Compound	Space group	System	observed	Functional	Result
TlCu2Te2	I4/mmm, no. 139	-	formation enthalpy = -92.1 kJ/mol (at 298 K, by electromotive force measurements)	r2SCAN+rVV10	ΔH_f -0.2 eV atom⁻¹
TlLu(CO3)2	P21/m, no. 11	-	-	PBE0	average volume per atom 15 Å^3/atom
Tl4GdTe3	I4/mcm	-	-	r2SCAN+rVV10	D_calc 9.04 g cm⁻³; E_compound − E_competing phases 117 meV per atom; E_coh 3.28 eV atom⁻¹; density of states at the Fermi level 0.51 per eV per atom
Y3GaC	Pm-3m, no. 221	(1 1 0) face	-	DFT-r2SCAN	electron work function 2.3 eV